LaCoSi (P4/nmm): calculated and measured properties

Lattice constant c
- calculated, DFT (PBE): 7.363 Å
- calculated, DFT (PBEsol): 7.167 Å
- lab: 7.18 Å (PbFCl type)

Lattice constant a
- calculated, DFT (PBE): 4.045 Å
- calculated, DFT (PBEsol): 3.994 Å
- lab: 4.069 Å (PbFCl type)
- lab: 4.083 Å
- lab: 4.064 Å (polycrystal, X-ray diffraction)